Simulation summary

PET-OMat-S (machine-learned potential) gives BaTiO$_{3}$ (barium titanium oxide) (space group Pm$\bar{3}$m) (on the lattice of SrTiO3) (remark: without LO-TO splitting) a top optical phonon of 497 cm-1. As measured, unstrained BaTiO3 (P4mm) has a highest zone-centre phonon of 515 cm⁻¹ (single crystal, Raman).

GGA-PBEsol gives YNbO$_{4}$ (yttrium niobium oxide) (space group P$\bar{4}$m2) (remark: without LO-TO splitting) a top optical phonon of 648 cm-1. In the lab, YNbO4 (M fergusonite (monoclinic), C2/c) shows a highest zone-centre phonon of 832 cm⁻¹ (Raman-active modes only, Raman spectroscopy).

PET-OMAD-S+D3(BJ) (machine-learned potential) gives Mg$_{2}$CdZnS$_{4}$ (magnesium cadmium zinc sulfide) (space group P3m1) (remark: without LO-TO splitting) a top optical phonon of 385 cm-1.

r²SCAN predicts that Hf$_{2}$SnSiO$_{8}$ (space group I$\bar{4}$m2) (remark: without LO-TO splitting) has a top optical phonon of 953 cm-1.

PET-OMat-S (machine-learned potential) predicts that VPtSi (vanadium platinum silicide) (space group F$\bar{4}$3m) (on the lattice of VRuSi) (remark: without LO-TO splitting) has a top optical phonon of 314 cm-1.

GGA-PBEsol gives Ba$_{4}$Zr$_{3}$SnO$_{12}$ (barium zirconium tin oxide) (space group P4/mmm) (-2% biaxial strain in the (001) plane) (remark: without LO-TO splitting) a top optical phonon of 690 cm-1.

MACE-MPA-0 (machine-learned potential) predicts that Co$_{2}$Cu intermetallic (space group P4/mmm) (remark: without LO-TO splitting) has a top optical phonon of 311 cm-1.

SevenNet-0 (machine-learned potential) gives Si$_{5}$Ge$_{3}$ (space group P$\bar{4}$3m) (-0.75% uniaxial strain along [110]) (remark: without LO-TO splitting) a top optical phonon of 369 cm-1.

PET-MAD-S 1.6 (machine-learned potential) predicts that Hf$_{3}$Ru$_{3}$As$_{2}$P (space group P$\bar{6}$) (remark: without LO-TO splitting) has a top optical phonon of 344 cm-1.

GGA-PBEsol gives SnSiO$_{4}$ (space group Cmmm) (+1.6% uniaxial strain along [100], other dimensions held) (remark: without LO-TO splitting) a top optical phonon of 808 cm-1.

MACE-MPA-0 (machine-learned potential) predicts that KLaTi$_{2}$O$_{6}$ (potassium lanthanum titanium oxide) (space group I$\bar{4}$2m) (remark: without LO-TO splitting) has a top optical phonon of 784 cm-1.

MACE-MPA-0 (machine-learned potential) gives Cu$_{12}$Sn$_{3}$Sb (copper tin antimonide) (space group Pmm2) (remark: without LO-TO splitting) a top optical phonon of 190 cm-1.